Calculated properties

1. WCl4 (space group C2/m): r2SCAN+U volume 27 Å³/atom
2. PbPdF6 (space group R-3): PBEsol volume 13 Å³/atom
3. SrMgMn2Ge2 (space group P4/nmm): r2SCAN volume 21 Å³/atom
4. AgTaF6 (space group Fm-3m): PBE volume 22 Å³/atom; vs experiment: AgTaF6 (P42/mcm): volume 14.98 Å³/atom (diffraction)
5. CuCrS2 (space group R3m): r2SCAN volume 16 Å³/atom; vs experiment: volume 16.35 Å³/atom (diffraction)
6. CdCrSe2 (space group Cm): r2SCAN volume 24 Å³/atom
7. Ba3NiO5 (space group I4/mcm): r2SCAN+rVV10 volume 17 Å³/atom
8. KCr2F6 (space group P-1): r2SCAN+U volume 15 Å³/atom